Calculated properties

Calculations on the (001) facet of tetragonal Ga₅Ru₄Ti [P4/nmm, #129] with r2SCAN meta-GGA yield a surface energy per unit area of 1.06 J/m2.
With HSE06 hybrid DFT, we obtain for MgCdBe2Te4 [Pc] a computed band gap E_g of 2.82 eV.
Calculations on monoclinic KSbS₂ [C2/c, #15] with HSE06 hybrid DFT yield a computed band gap E_g of 2.34 eV. Measurements on KSbS2 (C2/c) find a band gap of 1.67 eV (polycrystal, 300 K, database entry flagged as not calculated).
With r²SCAN+rVV10, we obtain for triclinic Y₂O₅ [P1, #1] a mass density of 4.81 g cm⁻³ and a cohesive energy (E_coh) of 5.92 eV atom⁻¹.
Calculations on trigonal HfSc₂MgTe₆ [P3̄1m, #162] with r²SCAN+rVV10 yield a formation energy per atom of -1.20 eV atom⁻¹.
With r²SCAN+rVV10, we obtain for rhombohedral Sc₂Ca₂O₅ [R3̄m, #166] a mean atomic volume of 12.1 Å3/atom.
With HSE06 hybrid DFT, we obtain for trigonal Bi₂Te₂S [P3̄c1, #165] a computed band gap E_g of 0.96 eV. Experiment gives Bi2Te2S (R-3m) a band gap of 0.22 eV (polycrystal, from the Seebeck coefficient against temperature).
Calculations on trigonal NbLi₂F₆ [P3̄1m, #162] with r2SCAN meta-GGA yield a bulk modulus of 65 GPa.
Calculations on the (01-12) surface of YScSeS [R3m] with RPBE yield a RPBE molecular adsorption energy of N₂ of -1.37 eV.
With r2SCAN meta-GGA, we obtain for orthorhombic rhodium(III) phosphate [Imma, #74] a total magnetic moment per atom of 0.00 μB per atom.
With HSE06 hybrid DFT, we obtain for CaCuP [P63/mmc] a computed minimum direct band gap of 1.37 eV.
With r2SCAN meta-GGA, we obtain for tetragonal NiZr₂Ge₂PS [P4/nmm, #129] a mean atomic volume of 16.3 Å3/atom.
With r2SCAN meta-GGA, we obtain for ZnGa23Nb5PO48 [P1] a mean atomic volume of 11.3 Å3/atom.
With r2SCAN meta-GGA, we obtain for Na2LiCaCuMo3O12 [Ibca] a mean atomic volume of 12.8 Å3/atom.
With r2SCAN meta-GGA, we obtain for hexagonal Ga₅Hf₁₄Sc₂C₁₀Br [P6₃/mmc, #194] a mean atomic volume of 15.4 Å3/atom.
With HSE06 hybrid DFT, we obtain for monoclinic GaZn₁₀LiGe₈Se₁₆S₁₂ [C2, #5] a computed band gap E_g of 2.75 eV.